With GGA-PBEsol, we obtain for BaAu2P4 in Fddd (-1% biaxial strain in the (010) plane) (remark: without LO-TO splitting) a highest zone-center phonon frequency of 441 cm-1. With PBEsol+SOC, we obtain for tetragonal ZrCo2Sb2 in I4/mmm a net magnetic moment of 0.23 μB/atom. Calculations on tetragonal Ti2Pt2Ag2InAl in P-4m2 with HSE06 yield a computed band gap of 0.00 eV. With BEEF-vdW, we obtain for ZrCuSiAs-type CeCuOSe in P4/nmm (at the lattice parameters of CeCuOTe) a net magnetic moment of 0.25 μB/atom. With GGA-PBEsol, we obtain for KNbTe2 in P63/mmc a volume of 27.2 Å³/atom. With GGA-PBEsol, we obtain for Sc3HfZr2Ni6 in C2/m a volume of 15.5 Å³/atom. With PET-OMAD-S (machine-learned potential), we obtain for Mg3ZnSeTe3 in Cm (-0.75% biaxial strain in the (100) plane) an energy relative to the unstrained cell of 0.731 meV/atom and a mean in-plane stress, positive in tension of -0.532 GPa. With GGA-PBEsol, we obtain for tetragonal MoPd4 in I4/m (biaxially strained by +1% in the (001) plane) a lowest optical phonon at the zone centre (negative if imaginary) of 146.9 cm⁻¹. With r²SCAN, we obtain for monoclinic Ir2Rh2Cu in Cm (under 10 GPa) a lowest optical phonon at the zone centre (negative if imaginary) of 151.9 cm⁻¹. Calculations on monoclinic NaSbO2 (sodium antimonite) in C2/c with PET-OMat-S (machine-learned potential) yield a lowest optical phonon at the zone centre (negative if imaginary) of 29.02 cm⁻¹. Calculations on tetragonal Cs2SrMgI2Br4 in I4/mmm with PBEsol+D3 (remark: doubtful: it includes the strain energy of another functional's geometry) yield a formation energy of -2.17 eV/atom. With r²SCAN+SOC, we obtain for tetragonal Zr2Pd3Ag in P4mm a density of states within about 0.4 eV of the Fermi level of 0.399 states/eV per atom. With MACE-MPA-0 (machine-learned potential), we obtain for tetragonal RuRh2Pt in P4/mmm (remark: without LO-TO splitting) a highest zone-center phonon frequency of 197 cm-1. With r²SCAN+rVV10, we obtain for K2LaRuO6 in Fm-3m (remark: doubtful: it includes the strain energy of another functional's geometry) a formation energy of -1.97 eV/atom. Calculations on YSnAs2 in P4/mmm with GGA-PBEsol yield a bulk modulus of 75 GPa. Calculations on rhombohedral NaYSSe in R3m with PET-OMat-S (machine-learned potential) (remark: without LO-TO splitting) yield a highest zone-center phonon frequency of 253 cm-1. Calculations on monoclinic Ag2VPO6 in C2/m (under 4 GPa) with GGA-PBEsol yield a volume of 11.5 Å³/atom. As measured, Ag2VPO6 (C2/m) at ambient pressure has a volume of 12.33 Å³/atom (diffraction). Calculations on LaYNi4In2 in P-6m2 with GGA-PBEsol yield an elastic constant C33 of 89.29 GPa, an elastic constant C44 of 38.17 GPa, a Poisson's ratio (Hill average) of 0.322, a longitudinal speed of sound in a polycrystal of 4.036 km/s, a transverse speed of sound in a polycrystal of 2.069 km/s and an elastic Debye temperature of 262.8 K. With PET-MAD-S 1.6 (machine-learned potential), we obtain for tetragonal PbCd4SeTe4 in I4/mmm (remark: without LO-TO splitting) a highest zone-center phonon frequency of 124 cm-1. Calculations on trigonal YHf2N3 in P-3m1 with vdW-DF2 yield a volume of 13.2 Å³/atom. With HSE06, we obtain for rocksalt magnesium selenide a volume of 20.3 Å³/atom. Calculations on rhombohedral Ga4Al3PAs6 in R3m with GGA-PBEsol yield a mean electron effective mass of 0.06 m_e. With GGA-PBEsol, we obtain for tetragonal LaCoGe3 in I4mm a phonon-limited resistivity at 300 K of 25.1 μΩ cm. Calculations on tetragonal MgPbSSe in P4/mmm with GGA-PBEsol yield a formation energy of -0.80 eV/atom.